Simulation summary

## alpha-N (Pa-3)
HSE06+D3 results
calculated E_gap: 9.6 eV
measured: N2 (Pa-3): optical gap 8.5 eV (film, 6 K, VUV absorption)

## KNaYScSe4 (#10)
r2SCAN results
total (electronic + ionic) dielectric constant: 17

## HgZnSSe (#156), +3% (0001) biaxial strain, out-of-plane dimension fixed
ωB97X results
calculated E_gap: 4.9 eV

## K4HClBr2 (P2/m), +2.25% biaxial strain in the (001) plane, other dimensions held
M06-SX results
calculated minimum direct band gap: 5.073 eV

## ScInS2 (#194)
HSE06 results
unit-cell parameter a: 3.738 Å
unit-cell parameter c: 14.94 Å
density ρ: 4.113 g cm⁻³
mean distance to the closest neighbouring atom: 2.731 Å
minimum first-shell distance around S: 2.590 Å
longest S bond length in the first coordination shell: 2.590 Å

## BaAgSn (#44)
r2SCAN results
cell volume per atom: 30 Å3/atom

## double perovskite Sr2AlTaO6, [001] axis strained by +2.4%, remaining dimensions unchanged
r2SCAN results
strain energy Es: 6.257 meV per atom
σ (uniaxial, tension positive): 6.740 GPa

## YScIn2N4 (#99), +2% (001) biaxial strain, out-of-plane dimension fixed
r2SCAN results
remark: without LO-TO splitting
ω_max(Γ): 614 1/cm

## CsCl-type PdCu
r2SCAN results
electronic DOS in a window of about ±0.4 eV centered on the Fermi energy: 1.055 states/eV per atom
Hill-averaged shear modulus GH: 50.24 GPa
E_Hill: 137.5 GPa
elastic tensor component C11: 196.9 GPa
elastic tensor component C12: 162.2 GPa
elastic tensor component C44: 98.73 GPa

## Sc4PdNi2Cu (#166), +1% (10-10) biaxial strain, out-of-plane dimension fixed
PBEsol results
electronic DOS in a window of about ±0.2 eV centered on the Fermi energy: 0.668 states/eV per atom
strain energy Es: 2.620 meV per atom
average of the two in-plane principal stresses (tension taken as positive): 2.495 GPa

## Lu4CS2 (#65)
r2SCAN+SOC results
cell volume per atom: 20 Å3/atom

## MgGa2Se4 (P-42m)
PBEsol results
me*: 0.15 m₀